DFT results

We ran r2SCAN and r2SCAN+rVV10 on olivine-type Ca2SnS4 and found that its static dielectric constant κ is 8.0.
When ZnCoF6 in R-3 is calculated with r2SCAN+U and HSE06, the static dielectric constant κ is 6.5.
When orthorhombic Cs2Te5 in Cmcm is calculated with r2SCAN and r2SCAN+rVV10, the static dielectric constant κ is 17.9.
When monoclinic Cs2HAsO4·2H2O in P2_1/c is calculated with DFT (r2SCAN), the static dielectric constant κ is 7.1.
When Ba2Ti6O11N2 in Cm is calculated with DFT (r2SCAN), the static dielectric constant κ is 42.1.
When MgAgP in F-43m is calculated with DFT (r2SCAN), the static dielectric constant κ is 20.3.
When Ba3MoO6 in C2/m is calculated with DFT (r2SCAN), the static dielectric constant κ is 36.8.
We ran DFT (r2SCAN) on orthorhombic BaTi4O9 in Pmmn and found that its static dielectric constant κ is 46.1. Measurements on it find a static permittivity of 38 (polycrystal, microwave measurement at 6-7 GHz).
When orthorhombic VRe2O9 in Cmc2_1 is calculated with r2SCAN+U+rVV10 and HSE06, the static dielectric constant κ is 5.8.
When orthorhombic LiGeNbO5 in Pnma is calculated with DFT (r2SCAN), the static dielectric constant κ is 12.6.
When monoclinic Tl3BSe3 in P2_1/m is calculated with r2SCAN and r2SCAN+rVV10, the static dielectric constant κ is 26.5.
When orthorhombic Cs2VF6 in Cmcm is calculated with r2SCAN+U and HSE06, the static dielectric constant κ is 7.0.